PET-OMat-S (machine-learned potential) predicts that SrLa3Mg4 in #123 has a volume of 32.4 Å³/atom.

LDA predicts that CsCl-type cesium bromide in #221 has an average electron effective mass of 0.39 m_e.

r²SCAN predicts that Ba4Bi2S in #139 has a theoretical band gap of 0.91 eV.

HISS gives MnBiO3 in #221 a theoretical band gap of 0.00 eV. Measurements on MnBiO3 (monoclinic distorted perovskite, C2/c) find a band gap of 0.9 eV (powder, soft X-ray emission and absorption).

BEEF-vdW gives Au7Li in #139 (at the lattice parameters of Au7Cu) (remark: doubtful) a density of states within about 0.2 eV of the Fermi energy of 0.277 states/eV per atom.

HSE predicts that TiWAl10 in #149 (+1.5% (0001) biaxial strain, out-of-plane dimension fixed) (remark: doubtful) has a total magnetic moment per atom of 0.10 μ_B/atom.

HSE gives ordered AlP0.25As0.25Sb0.5 in #8 (+3% axial strain in the [001] direction) a lattice constant a of 13.64 Å, a b-axis lattice constant of 4.110 Å, a lattice constant c of 7.412 Å, a density ρ of 3.711 g/cm3, an average nearest-neighbor distance ⟨d_NN⟩ of 2.486 Å and a minimum first-shell distance around As of 2.478 Å.

r²SCAN predicts that Cr2RhCu in #123 has a formation energy of 0.09 eV/atom.

GGA-PBEsol predicts that dinickel nitride in #136 has a density of states within about 0.2 eV of the Fermi energy of 1.082 states/eV per atom.

GGA-PBEsol gives SrMnZnP in #129 a transverse sound velocity v_t of the polycrystalline aggregate of 2.043 km/s and a Debye temperature Θ_D from the average sound velocity of 253.7 K.

HSE gives Pt5SnP in #123 a theoretical band gap of 0.00 eV.

HSE12s predicts that VPtGa in #63 (-1.5% axial strain in the [010] direction) has a theoretical band gap of 0.00 eV.

HSE06+D3(BJ) gives C28H30O2S2 in #2 (remark: doubtful: the cell isn't fully relaxed; without LO-TO splitting) a highest optical phonon frequency at Γ of 3227 cm^-1.

HSE06+D3 gives carbon dioxide-III in #64 (remark: doubtful: two programs disagree under rVV10) a lattice constant a of 5.581 Å and a b-axis lattice constant of 4.972 Å.

GGA-PBEsol predicts that ordered Co3Si0.5Ge1.5 in #8 (-3.6% axial strain in the [001] direction) has a volume of 12.0 Å³/atom.

MACE-MPA-0 (machine-learned potential) gives Hf6CN5 in #12 a volume of 11.7 Å³/atom.

MACE-MPA-0 (machine-learned potential) predicts that CoCu3Al4 in #123 has a second-order elastic constant C44 of 76.47 GPa, a Hill-averaged Poisson ratio of 0.349, a v_L (polycrystal) of 5.801 km/s, a transverse sound velocity v_t of the polycrystalline aggregate of 2.797 km/s and a Debye temperature Θ_D from the average sound velocity of 401.3 K.

GGA-PBEsol predicts that Co3Fe2Ni2 in Imm2 (at 15 GPa) has a theoretical band gap of 0.00 eV.

r²SCAN gives LuYAsSb in #160 (at the lattice parameters of LaYAsSb) a bulk modulus B of 43 GPa.

SCAN gives Pb5CdSe6 in #12 (remark: doubtful) an average electron effective mass of 0.19 m_e.

SevenNet-l3i5 (machine-learned potential) predicts that TaVMn in Imma has a min. optical phonon freq. at Γ (imag. as negative) of 108.4 cm^-1.

r2SCAN+D3(BJ) gives CH3SiNO in Pnma (at 4 GPa) a volume of 9.9 Å³/atom.

r²SCAN gives ordered GaP0.25As0.25Sb0.5 in #8 (shear strain of +4.5% between the [001] and [010] directions) a theoretical band gap of 0.00 eV.

r²SCAN gives Fe6InGaB in #174 (without spin polarization) a lattice constant a of 6.602 Å, a lattice constant c of 2.684 Å, a density ρ of 8.694 g/cm3 and an average nearest-neighbor distance ⟨d_NN⟩ of 2.232 Å.

PET-OMat-S (machine-learned potential) gives MgY2Ag in #38 a formation energy of -0.14 eV/atom.

r²SCAN gives ZnN6 in #5 (remark: doubtful) an average electron effective mass of 1.38 m_e.

HSE gives Fr3CuAg2P2 in #12 a mean distance between the phosphorus site and the 3 closest atoms of 2.383 Å.

r²SCAN predicts that Mg6SnO8 in #225 ((001)-plane biaxial strain: +1.5%) has a theoretical band gap of 4.47 eV.

r²SCAN gives Zr4PtSi4 in C2/m a volume of 17.3 Å³/atom.

GGA-PBEsol gives coesite (silica) (+2% (100) biaxial strain, out-of-plane dimension fixed) a threshold energy for strong absorption (10 per micrometer) of 7.303 eV, a R at 589 nm of 6.005 %, a real refractive index (589 nm) of 1.649, an absorption index k at 589 nm of 0.000, a real refractive index (193 nm) of 1.906 and an absorption index k at 193 nm of 0.006. Experiment gives unstrained SiO2 (coesite, C2/c) a refractive index of 1.6 (at 589 nm).

HSE gives triclinic CaGe2O5 a theoretical band gap of 4.58 eV.

M05-2X gives FrKMnF5 in #47 a theoretical band gap of 9.49 eV.